Simulation summary

UAsSe (#129) by rVV10 => total magnetic moment per atom 0.83 μB/atom; vs expt.: saturation moment per atom = 0.43 μB (4.2 K, spontaneous moment from easy-axis magnetisation)
Ru2Ir9Co (P4/mmm), -1% biaxial strain in the (100) plane by r2SCAN (remark: doubtful) => total magnetic moment per atom 0.17 μB/atom
titanium phosphide (#109) by SOGGA11 => total magnetic moment per atom 0.22 μB/atom
Fe2Pt3Ni2 (#12) by HSE06 => total magnetic moment per atom 1.45 μB/atom